First-principles data

## EuCdSn (space group P-62m)
r2SCAN+rVV10 results
remark: the magnetic order is undecided
maximum on-site magnetic moment: 6.85 Bohr magnetons
volume magnetization μ0M: 1.00 T
abs((N_↑ − N_↓)/(N_↑ + N_↓)) at EF: 26 %
E(lowest non-FM order) − E(FM): 0.0 meV per magnetic atom

## Co1 F1 O3 Sr2 (space group P4/nmm, #129)
PBE results
volumetric mass density: 5.15 g/cm^3
energy above the lowest-energy combination of other phases: 46 meV atom⁻¹
cohesive energy (E_coh): 5.06 eV per atom
DOS at the Fermi level: 0.55 per eV per atom

## K1 O12 Sb3 Zn4 (space group R3, #146)
PBE results
volume per atom: 13.1 Å3/atom
experiment: volume 12.44 Å³/atom (293 K, diffraction)

## AgFeF₄ (silver iron fluoride) (space group R3̄, #148)
r2SCAN results
maximum on-site magnetic moment: 3.99 Bohr magnetons
volume magnetization μ0M: 0.00 T
E(lowest non-FM order) − E(FM): -124 meV per magnetic atom

## TlNO₃ (thallium mononitrate) (space group P3₁, #144)
r2SCAN results
volume per atom: 15.1 Å3/atom
experiment: TlNO3 (Pnma): volume 15.61 Å³/atom (300 K, diffraction)

## A15 trimolybdenum silicide (space group Pm3̄n, #223)
PBE results
volumetric mass density: 8.88 g/cm^3
energy above the lowest-energy combination of other phases: -52 meV atom⁻¹
cohesive energy (E_coh): 6.19 eV per atom
DOS at the Fermi level: 0.47 per eV per atom
experiment: density 8.97 g/cm³ (A15, from lattice constants, X-ray)

## B1 Fe4 N5 (space group I4̄, #82)
r2SCAN results
volumetric mass density: 5.19 g/cm^3
energy above the lowest-energy combination of other phases: 133 meV atom⁻¹
cohesive energy (E_coh): 5.13 eV per atom

## rhombohedral K₂LiAlF₆ (space group R3̄m, #166)
r2SCAN results
volume per atom: 12.4 Å3/atom
experiment: volume 12.56 Å³/atom (diffraction)

## ordered TaI₃.₅Br₀.₅ (space group Cm, #8)
r2SCAN+rVV10 results
volumetric mass density: 6.27 g/cm^3
cohesive energy (E_coh): 3.41 eV per atom

## PbEuZr₂O₆ (lead europium zirconium oxide) (space group Imm2, #44)
r2SCAN results
maximum on-site magnetic moment: 6.69 Bohr magnetons
volume magnetization μ0M: 0.58 T
E(lowest non-FM order) − E(FM): 2 meV per magnetic atom

## WMoF6 (space group Pmna)
r2SCAN+U results
calculated smallest direct band-gap energy Eg,dir: 3.66 eV

## dirhodium trioxide(III)
DD-r2SCANH with spin-orbit coupling results
Eg^dir − Eg (DD-r2SCANH): 0.01 eV

## cubic Laves phase TaCo₂
PBE results
volume per atom: 12.7 Å3/atom
experiment: volume 12.59 Å³/atom (diffraction)

## NaNi₃O₆ (sodium nickel oxide) (space group Cm, #8)
r2SCAN+rVV10 results
volume per atom: 11.3 Å3/atom

## Nb₅Ni₄P₄ (niobium nickel phosphide) (space group I4/m, #87)
PBE results
volumetric mass density: 7.78 g/cm^3
energy above the lowest-energy combination of other phases: -54 meV atom⁻¹
cohesive energy (E_coh): 6.10 eV per atom
DOS at the Fermi level: 0.47 per eV per atom

## Ge1 Li2 O6 Te1 (space group R3, #146)
r2SCAN results
calculated VBM–CBM gap: 4.10 eV
experiment: band gap 4.65 eV (powder, diffuse reflectance)